Simulation summary

Calculations on BaLu₂S₄ (Amm2) with r2SCAN+rVV10 yield a theoretical electronic band gap of 2.08 eV.
With HSE06, we obtain for KPrS₂ (R-3m) (remark: 4f levels left out) a theoretical electronic band gap of 3.09 eV.
Calculations on K₂Ba₂W₃O₁₂ (C2) with HSE06 yield a theoretical electronic band gap of 5.91 eV.
With r2SCANh, we obtain for Ag2BeS2 (Ibam) a theoretical electronic band gap of 1.45 eV.
Calculations on Li4Ba3Bi2As2 (Immm) with r2SCAN+rVV10 yield a theoretical electronic band gap of 0.00 eV.
Calculations on Pd₇As₂Te₂ (Imm2) with r2SCAN yield a theoretical electronic band gap of 0.00 eV.
Calculations on Rb₂Ag₄S₃ (C2/m) with HSE06 yield a theoretical electronic band gap of 0.94 eV.
With HSE06, we obtain for BaZnOS (Cmcm) a theoretical electronic band gap of 3.38 eV. Measurements on it find an optical gap of 3.9 eV (give or take 0.3, at an unstated temperature, by diffuse-reflectance spectroscopy).
With HSE06, we obtain for Li₂Ba₂WO₆ (R-3m) a theoretical electronic band gap of 4.53 eV.
With r2SCAN, we obtain for RbBi₃O₄I₂ (Amm2) a theoretical electronic band gap of 2.15 eV.
With HSE06, we obtain for ordered Mg₀.₅Zn₀.₅S (R-3m) a theoretical electronic band gap of 2.28 eV.
With HSE06+D3, we obtain for PI₃ (R3m) a theoretical electronic band gap of 2.21 eV.
Calculations on AgHgI3 (Cc) with HSE06 yield a theoretical electronic band gap of 2.17 eV.
With HSE06, we obtain for CrVI₄ (Imma) a theoretical electronic band gap of 1.54 eV.
Calculations on BiHgOBr₂ (C2/m) with HSE06 yield a theoretical electronic band gap of 2.81 eV.
With HSE06, we obtain for AlBO₃ (Pna2₁) a theoretical electronic band gap of 7.38 eV.
With HSE06, we obtain for RbSrAs (P4/nmm) a theoretical electronic band gap of 1.46 eV.
With r2SCAN, we obtain for La₂Ir₂Zn (C2/c) a theoretical electronic band gap of 0.00 eV.
Calculations on LiMn2AsS (P4mm) with HSE06 yield a theoretical electronic band gap of 1.42 eV.
With r2SCANh, we obtain for NaBaNbS₄ (I-4) a theoretical electronic band gap of 2.69 eV.
Calculations on Sr₂CrRuO₆ (R-3) with r2SCAN+U+rVV10 yield a theoretical electronic band gap of 0.96 eV.
With r2SCAN+U, we obtain for Ba₂NiMnO₆ (Fm-3m) a theoretical electronic band gap of 0.00 eV.
With r2SCAN, we obtain for Os₂Si₃ (P-3m1) a theoretical electronic band gap of 0.00 eV. In the lab, Os2Si3 (orthorhombic, Pbcn) shows a band gap of 2.3 eV.
Calculations on rock-salt AgI with an optimally tuned hybrid with spin-orbit coupling yield a theoretical electronic band gap of 2.02 eV. When AgI (wurtzite, P63mc) is measured, the band gap is 2.8 eV (300 K).